First-principles data

1. CaTe [P63/mmc]: r2SCAN calculated band-gap energy 2.01 eV [expt.: CaTe (Fm-3m): optical gap 4.1 eV]
2. Cr2C [Pnnm]: r2SCAN (remark: only rough, in a semimetal) second-largest principal plasma energy ħω_p as a fraction of the largest 0.85
3. SiP [P42/m]: r2SCAN average volume per atom 24.4 A^3/atom [expt.: SiP (Cmc21): volume 20.64 Å³/atom (293 K, diffraction)]
4. Na2PdH6 [Fm-3m]: HSE06 calculated band-gap energy 3.78 eV
5. SrBiFeTiO6 [Pc]: r2SCAN, at 0 K, by one route spontaneous polarization P_s 69.1 μC cm⁻²
6. (100) FeO2 surface [P42/mnm]: r2SCAN surface energy per unit area 0.56 J m-2
7. YMgB4 [Cmmm], (201) surface: r2SCAN workfunction 3.60 eV
8. Hf2B2C [R-3m]: r2SCAN r2SCAN resistivity of a square wire of width 8 nm at room temperature 30.9 μΩ cm
9. Ti2Sn8O5 [P21]: r2SCAN magnetic moment per atom 0.00 μ_B/atom
10. BaO2 [Pnnm]: r2SCAN magnetic moment per atom 0.00 μ_B/atom
11. BaPbHf2Se2S4 [Pmn21]: HSEsol static dielectric constant ε_0 45.5
12. Sc5GeTe4 [I4/m]: r2SCAN E_form -1.27 eV/atom